CsLaP4O12 (P21): theory against experiment

Volume. Calculations give 16.51 Å³/atom with r²SCAN, 16.57 Å³/atom with HSE, 16.41 Å³/atom with GGA-PBEsol, 16.34 Å³/atom with SCAN, 16.22 Å³/atom with HSEsol, 16.47 Å³/atom with LAK, 16.62 Å³/atom with PBE0, 16.62 Å³/atom with revPBE+D3, 16.42 Å³/atom with optB88-vdW, 17.52 Å³/atom with revPBE, 15.78 Å³/atom with DFT-LDA, 17.47 Å³/atom with BLYP, 16.2 Å³/atom with r2SCAN+rVV10 and 17.01 Å³/atom with BEEF-vdW. Experiment gives 16.23 Å³/atom (293 K, diffraction).